TaTiO4 (space group Cmmm, #65), using the TiVO4 cell parameters; r2SCAN meta-GGA; computed energy gap: 0.00 eV
BaNi2As2 (space group C2/m); PBE+SOC; DOS near EF (about ±0.2 eV): 0.695 states/eV per atom
Ag2PbO2 (space group C2/c), -1.5% biaxial strain in the (001) plane; DFT (PBE); volume per atom: 18.4 Å^3/atom; vs lab value: unstrained Ag2PbO2 (C2/c): volume 17.34 Å³/atom (diffraction)
GaMnPt2 (space group Fm-3m, #225); DFT (PBEsol); mass density: 14.74 g/cm3; mean nearest-neighbour distance: 2.661 Å; length of lattice vector a: 6.145 Å; mean distance between the platinum site and the 8 closest atoms: 2.661 Å; vs lab value: a = 6.16 Å (L21, 298 K)